- monoclinic AuSbSe in C2/m, No. 12: PBEsol volume 25 Å³/atom
- PtNi7 in P-6m2, +1% uniaxial strain along [11-20]: HSE06 (remark: doubtful: the cell isn't fully relaxed) computed band gap 0.0 eV
- tetragonal SrMg6As2 in P4/mmm, No. 123, at 3 gigapascals: rSCAN (remark: doubtful) density of states within about 0.2 eV of the Fermi level 0.373 states/eV per atom
- tetragonal Ca2FeO3Cl in P4/nmm, No. 129, (001) in-plane biaxial strain of +2%: r2SCAN volume 15 Å³/atom; vs observed: unstrained Ca2FeO3Cl (P4/nmm): volume 14.44 Å³/atom (diffraction)